Simulation summary

ordered Zr1.5Ti0.5N2O (Amm2)
functional: MACE-MPA-0 (machine-learned potential)
ΔHf: -2.1 eV atom⁻¹

Al3As2P (I-4m2), ε_biax = +0.8% in the (110) plane
functional: PET-OMat-S+D3(BJ) (machine-learned potential)
remark: without LO-TO splitting
highest-frequency Γ mode without LO–TO splitting: 431 cm-1

KGaSi (P-6m2)
functional: PBEsol
elastic modulus C33: 46.99 GPa
elastic modulus C44: 12.74 GPa
Poisson's ratio νH in the Hill approximation: 0.210
longitudinal sound speed in the polycrystalline material: 4.932 km/s
polycrystalline shear wave velocity: 2.988 km/s
Debye characteristic temperature from elastic data: 329.4 K

Ge2HfMo (R-3m)
functional: BEEF-vdW
ΔHf: 0.0 eV atom⁻¹

alpha-Sn, [110], [001] shear strain component = +4.5%
functional: GFN1-xTB (tight binding)
elastic strain energy: 6.255 meV per atom
shear stress component: 1.144 GPa

ZnSc2SSe3 (P1)
functional: PBEsol
isotropic shear modulus μ (Hill approximation): 8.67 GPa
aggregate Young's modulus Y (VRH): 23.48 GPa
maximum phonon frequency at Γ (simulation cell): 339.2 cm-1
Poisson's ratio νH in the Hill approximation: 0.355
longitudinal sound speed in the polycrystalline material: 3.166 km/s
polycrystalline shear wave velocity: 1.500 km/s

A15 Nb3Si (Pm-3n)
functional: r2SCAN
volume per atom: 17 A^3/atom
experiment: Nb3Si (Pm-3m): volume 18.79 Å³/atom (diffraction)

H2SnTe (R-3m)
functional: rev-vdW-DF2
electronic density of states near the Fermi level (within about 0.2 eV): 0.412 states/eV per atom

Li2AlBSe4 (I-4)
functional: PBEsol
directional harmonic mean hole mass ⟨1/mh*⟩⁻¹: 0.438 m_0
isotropic shear modulus μ (Hill approximation): 20.75 GPa
aggregate Young's modulus Y (VRH): 54.27 GPa
elastic modulus C11: 73.79 GPa
elastic modulus C12: 25.82 GPa

ordered MgZn0.5Cd0.5PtO4 (Imm2), uniaxially strained by +1% along [010], zero transverse strain
functional: r2SCAN
static relative permittivity: 10

AuInPd3Sn (P3m1)
functional: SevenNet-l3i5 (machine-learned potential)
remark: without LO-TO splitting
highest-frequency Γ mode without LO–TO splitting: 168 cm-1

CPbSi4 (Imm2)
functional: vdW-DF3-opt1
volume per atom: 19 A^3/atom

IrNiW2 (P4/mmm), same cell size and shape as W2IrRh
functional: PBEsol
electronic density of states near the Fermi level (within about 0.2 eV): 0.874 states/eV per atom
average Fermi velocity: 3.892 10⁵ m/s

MgO2Sn (I4mm), ε_biax = -0.5% in the (100) plane
functional: HSE06+D3
calculated Eg^dir: 3.106 eV

HfSeTe (P3m1), ε_biax = +1% in the (0001) plane
functional: HSE06+D3(BJ)
calculated Eg^dir: 1.285 eV
elastic strain energy: 1.520 meV per atom
mean in-plane stress σ∥ (positive = tensile): 1.092 GPa

AgAuBa2La2Se2Te4 (Amm2)
functional: PBEsol
CBM effective mass: 0.83 m_0